First-principles data

B2 rubidium iodide by PW91 => ΔH_f -1.61 eV atom⁻¹ [expt.: RbI (cubic, Fm-3m): formation enthalpy -334 kJ/mol (298 K)]
SnPbSeTe, two-dimensional crystal by rev-vdW-DF2 => ΔH_f -0.32 eV atom⁻¹
K2CoNiF6 [P4/mmm] by DFT (PBEsol) (remark: doubtful: the run may have ended in a false, metastable or unconverged electronic or spin state) => ΔH_f -2.12 eV atom⁻¹
monoclinic ordered MgI0.25Br1.75 [Cm] by DFT (r2SCAN) => ΔH_f -1.72 eV atom⁻¹
SrPbRu2O6 [I-42m] by SevenNet-l3i5 (machine-learned potential) => ΔH_f -1.34 eV atom⁻¹
Mg2Pb3S4Se [Imm2] by DFT (PBEsol) => ΔH_f -0.82 eV atom⁻¹
demicheleite-(Cl) (bismuth sulfide chloride) [Pnma] by r2SCAN+D4 (remark: doubtful: it includes the strain energy of another functional's geometry) => ΔH_f -0.83 eV atom⁻¹ [expt.: formation enthalpy -208 kJ/mol, or -0.717 eV per atom (give or take 0.023, at 298 K, from decomposition pressures)]
tetragonal Pb4C3Ge [P-4m2] by DFT (PBEsol) => ΔH_f 1.25 eV atom⁻¹
monoclinic titanium orthosilicate (TiSiO4) [P21] by DFT (PBE) (remark: doubtful: it includes the strain energy of another functional's geometry) => ΔH_f -2.91 eV atom⁻¹
rhombohedral Sc2AlN3 [R3] by DFT (LDA) (remark: doubtful: it includes the strain energy of another functional's geometry) => ΔH_f -2.12 eV atom⁻¹
AlGaO3 [R-3] by MACE-MPA-0 (machine-learned potential) => ΔH_f -2.58 eV atom⁻¹
tetragonal LaBiAl2O6 [P4/mmm] by DFT (r2SCAN) => ΔH_f -2.97 eV atom⁻¹
B1 silicon carbide by rVV10 => ΔH_f 0.60 eV atom⁻¹ [expt.: SiC (β, cubic, F-43m): formation enthalpy -65.3 kJ/mol (298 K)]
monoclinic HfZrV2O8 [Pm] by DFT (r2SCAN) (remark: doubtful: it includes the strain energy of another functional's geometry) => ΔH_f -3.07 eV atom⁻¹
monoclinic In5GaSbAs5 [Cm] by MACE-MPA-0 (machine-learned potential) => ΔH_f -0.23 eV atom⁻¹
trigonal SnHf3Se2Te6 [P3m1] by DFT (LDA) (remark: doubtful: it includes the strain energy of another functional's geometry) => ΔH_f -0.55 eV atom⁻¹